compound; space group; system; theory; remark; result; experimental value
NaCd2GaO4; I-42m, no. 121; neutral vacancy on the O sublattice (V_O), supercell of 40 atoms; evGW@r2SCAN; -; "theoretical largest energy gap near the Fermi level 3.168 eV; theoretical occupied-unoccupied gap 3.168 eV"; -
ordered MoS0.5Te1.5; Pmm2, no. 25; -; CAM-B3LYP; -; "theoretical largest energy gap near the Fermi level 3.132 eV; theoretical occupied-unoccupied gap 3.132 eV"; -
Zn4SeTe3; P3m1; -; PBEsol; -; "theoretical largest energy gap near the Fermi level 0.613 eV; theoretical occupied-unoccupied gap 0.613 eV"; -
scheelite-type BaWO4; I41/a; Zr substituting for W, 1 in 8; HSE06; -; "theoretical largest energy gap near the Fermi level 4.349 eV; theoretical occupied-unoccupied gap 0.000 eV; net spin magnetization integrated over the cell 2 Bohr magnetons; largest local spin magnetic moment μ_spin 0.466 Bohr magnetons"; -
chalcopyrite CuAlS2; -; Au-on-Al substitution (Au_Al), 1/8 substitution; revM06; -; "theoretical largest energy gap near the Fermi level 2.806 eV; theoretical occupied-unoccupied gap 0.000 eV; largest local spin magnetic moment μ_spin 0.000 Bohr magnetons"; undoped CuAlS2 (I-42d): band gap 3.45 eV
BaLa2ZnO5; I4/mcm, no. 140; Ca-on-Ba substitution (Ca_Ba), 1/4 substitution; GW (G0W0 from PBEsol); doubtful: the step to a band edge, which was taken from another method's bands, may not hold here; "theoretical largest energy gap near the Fermi level 5.044 eV; theoretical occupied-unoccupied gap 5.044 eV"; BaLa2ZnO5 (I4/mcm): optical gap 4.7 eV (roughly, from a Tauc plot for an indirect gap, at an unstated temperature, by diffuse reflectance, on a powder)
In6GaPAs6; Imm2, no. 44; Sn-on-In substitution (Sn_In) (site 4 of 6), 1/12 substitution; HSE06; -; "theoretical largest energy gap near the Fermi level 0.268 eV; theoretical occupied-unoccupied gap 0.000 eV"; -
CuPbF6; P-1, no. 2; -; r2SCANh; -; "theoretical largest energy gap near the Fermi level 2.217 eV; theoretical occupied-unoccupied gap 2.217 eV; largest local spin magnetic moment μ_spin 0.840 Bohr magnetons"; -
Cd8SSeTe6; R3m, no. 160; neutral antisite S on the Te sublattice (S_Te) (site 4 of 6), supercell of 48 atoms; PBEsol; -; "theoretical largest energy gap near the Fermi level 0.220 eV; theoretical occupied-unoccupied gap 0.220 eV"; -
zircon-type ScVO4; -; La-on-vanadium substitution (La_V), 25% La-doped; RS-DDH; -; "theoretical largest energy gap near the Fermi level 3.171 eV; theoretical occupied-unoccupied gap 3.171 eV; net spin magnetization integrated over the cell 2 Bohr magnetons; largest local spin magnetic moment μ_spin 0.869 Bohr magnetons"; undoped ScVO4 (I41/amd): optical gap 3.49 eV (77 K, lowest band of the luminescence excitation spectrum)
BaSr2Hf3O9; P4/mmm; -; PBEsol; -; "theoretical largest energy gap near the Fermi level 3.645 eV; theoretical occupied-unoccupied gap 3.645 eV"; -
hexagonal GeSb4Te7; P-3m1; Na substituting for Sb (site 2 of 2), 1 in 16; rVV10; -; "theoretical largest energy gap near the Fermi level 0.241 eV; theoretical occupied-unoccupied gap 0.000 eV"; GeSb4Te7 (amorphous): optical gap 0.5 eV (film, optical transmission)
Cs2MgH4; I4/mmm, no. 139; neutral vacancy on the H sublattice (V_H) (6-fold site), supercell of 63 atoms; r2SCAN+rVV10; -; "theoretical largest energy gap near the Fermi level 2.137 eV; theoretical occupied-unoccupied gap 0.845 eV"; -
AgAlS2; P3m1; Te substituting for S (4-fold site), 5.56% Te; HSE12; -; "theoretical largest energy gap near the Fermi level 2.692 eV; theoretical occupied-unoccupied gap 2.692 eV"; undoped AgAlS2 (I-42d): band gap 3.13 eV (single crystal, room-temperature gap)
AgSnAsTe3; P21/m, no. 11; In-on-Sn substitution (In_Sn), 1/4 substitution; HSE06; -; "theoretical largest energy gap near the Fermi level 0.354 eV; theoretical occupied-unoccupied gap 0.000 eV"; -
ordered GaSe0.75S0.25; Pmc21, no. 26; neutral vacancy on the Ga sublattice (V_Ga) (site 3 of 4), supercell of 32 atoms; HSE06+D3(BJ); doubtful: the cells may be in different spin or electronic states, so their differences needn't come from the stated change; theoretical largest energy gap near the Fermi level 1.764 eV; -